We ran LDA on AgPtCuAl (P4/mmm) (2 + 2 superlattice) and found that its formation enthalpy is -0.40 eV/atom.
We ran GGA-PBE on Mn2CuCoGe2 (P-6m2) and found that its formation enthalpy is -0.08 eV/atom.
We ran PET-OMat-S (machine-learned potential) on PtAg2Au2 (P2/c) (2 + 2 superlattice) and found that its formation enthalpy is -0.05 eV/atom.
When chalcopyrite AgInSe2 (I-42d) is calculated with MS2 (remark: doubtful: it includes the strain energy of another functional's geometry), the formation enthalpy is -0.37 eV/atom. Experiment gives it a formation enthalpy of -241.8 kJ/mol.
When MgCuCo2N (P4/mmm) (2 + 2 superlattice) is calculated with rSCAN (remark: doubtful: it includes the strain energy of another functional's geometry), the formation enthalpy is 0.15 eV/atom.
We ran PBE+D3(BJ) on NbWSe2S2 (P-6m2) (4 + 4 superlattice) and found that its formation enthalpy is -0.86 eV/atom.
When YScIn2Al2N6 (P3m1) (1 + 1 superlattice) is calculated with GGA-PBE (remark: doubtful: it includes the strain energy of another functional's geometry), the formation enthalpy is -0.75 eV/atom.
When In4Al2PNSb4 (P-4m2) (1 + 1 superlattice) is calculated with r2SCAN+D3(BJ) (remark: doubtful: it includes the strain energy of another functional's geometry), the formation enthalpy is -0.08 eV/atom.
When ordered Ba0.5Sr0.5Cd2As2 (P-3m1) (1 + 1 superlattice) is calculated with MACE-MPA-0 (machine-learned potential), the formation enthalpy is -0.64 eV/atom.
When CoCu (P4/mmm) (3 + 3 superlattice) is calculated with GGA-PBE, the formation enthalpy is 0.07 eV/atom.
We ran GGA-PBE on HfZrCN (P3m1) (1 + 1 superlattice) and found that its formation enthalpy is -1.22 eV/atom.
When rutile-type WO2 is calculated with GGA-PBE, the formation enthalpy is -1.86 eV/atom. In experiments on WO2 (P21/c), the formation enthalpy is -2.037 eV/atom (298 K, Kubaschewski thermochemical tables).